C2SbO3 (C2/m) by HSE06+D3 => theoretical band gap Eg 3.5 eV
ordered Cd0.6Hg0.4Se (R3m), in the Cd3Hg2S5 lattice by DFT-HSE06 => theoretical minimum direct band gap 0.798 eV
LiAsF6 (C2/m) by DFT-r2SCAN (remark: without LO-TO splitting) => highest Γ-point phonon frequency 692 cm⁻¹ [measured: LiAsF6 (R-3): highest zone-centre phonon = 712 cm⁻¹ (powder, infrared absorption)]
RbMgSbI6 (P312) by RS-DDH => theoretical band gap Eg 3.9 eV
TaTi3CN (Imm2) by AM05 => electronic density of states near the Fermi level (within about 0.2 eV) 0.431 states/eV per atom
ordered LaAlTe0.5Se1.5 (Pm) by vdW-DF2 => effective mass of electrons 0.95 m_e
AuAl (P2_13), in the PtAl lattice by DFT-r2SCAN => average nearest-neighbor distance 2.538 Å, mean bond length between the Au site and its 7 nearest neighbours 2.609 Å
CuTlTe2 (I-42d) by HISS (remark: doubtful) => theoretical band gap Eg 0.5 eV [measured: CuTlTe2 (phase not stated): band gap = 0.9 eV]
4H-SiC (P6_3mc), 2.5 GPa by DFT-r2SCAN => cell length a 3.066 Å, c 10.04 Å, ρ 3.260 g/cm³, average nearest-neighbor distance 1.877 Å, d_min(Si–first shell) 1.876 Å, longest Si bond length in the first coordination shell 1.887 Å [measured: SiC (4-layer polytype, P63mc) at ambient pressure: density = 3.18 g/cm³ (ceramic, sintered, mixed 4H/6H, powder with 0.38 wt% O); SiC (4H, P63mc) at ambient pressure: a = 3.08 Å (may contain about 1 at% Al, X-ray diffraction)]
low quartz (SiO2) by DFT-r2SCAN (remark: without LO-TO splitting) => highest Γ-point phonon frequency 1163 cm⁻¹ [measured: highest zone-centre phonon = 1157 cm⁻¹ (1.5 K, infrared reflectivity fit)]
ordered Cs1.5K0.5AuAs (Pm) by DFT-r2SCAN => ρ 5.742 g/cm³, average nearest-neighbor distance 3.060 Å, cell length a 6.472 Å, b-axis lattice constant 6.697 Å, c 6.947 Å, angle β between the conventional lattice vectors a and c 109.5 deg
blue gold (AuIn2), uniaxially strained by +1.5% along [110] by optB88-vdW (remark: without LO-TO splitting) => highest Γ-point phonon frequency 118 cm⁻¹
Al4SiGe3P4 (Cm) by DFT-r2SCAN => cell volume per atom 21 Å³ per atom
LaYBi2 (C2/m) by DFT-r2SCAN => cell length a 7.961 Å, b-axis lattice constant 4.596 Å, c 7.939 Å, ρ 7.833 g/cm³, average nearest-neighbor distance 3.220 Å, average nearest-neighbor distance around La (CN = 6) 3.302 Å
NaCu2PSe3S (Cm) by DFT-PBEsol => bulk modulus B 50 GPa
NaBe4P3 (R-3m) by DFT-PBEsol => theoretical minimum direct band gap 1.722 eV
CsKSe (P42/mmc) by DFT-HSE06 => theoretical band gap Eg 2.4 eV
ZrAu3 (P63/mmc) by PET-MAD-S 1.6 (machine-learned potential) => cell volume per atom 19 Å³ per atom
ScAlN2 (R-3m), at 10 GPa by vdW-DF-cx => cell volume per atom 9 Å³ per atom
PbZnSn2Sb4 (I-4), 4.5 GPa by DFT (LDA) => theoretical band gap Eg 0.0 eV
RbScTe2 (P63/mmc) by PET-OMAD-S (machine-learned potential) => C44 20.64 GPa, νH 0.256, isotropic aggregate VP 3.391 km/s, vt (polycrystal) 1.943 km/s, elastic-constant Debye temperature TD 200.8 K
Cu (Fm-3m), +2% uniaxial strain along [001], other dimensions held by DFT-PBEsol => phonon-limited basal-plane resistivity at 300 K 1.751 micro-ohm cm, ρc (phonon-limited, 300 K) 1.741 micro-ohm cm, λ 0.125, electron MFP at 300 K 39.13 nm [measured: unstrained Cu (Fm-3m): electron–phonon coupling constant = 0.08 (femtosecond pump-probe reflectivity); unstrained Cu (fcc, Fm-3m): resistivity = 1.67 μΩ cm (293 K), resistivity = 1.7 μΩ cm (298 K)]
Ca2Cd3Se4Te (Cm), +1.5% uniaxial strain along [100] by CAM-B3LYP => theoretical band gap Eg 3.7 eV
V3Se2 (I4/mmm) by rVV10 => formation energy -0.5 eV per atom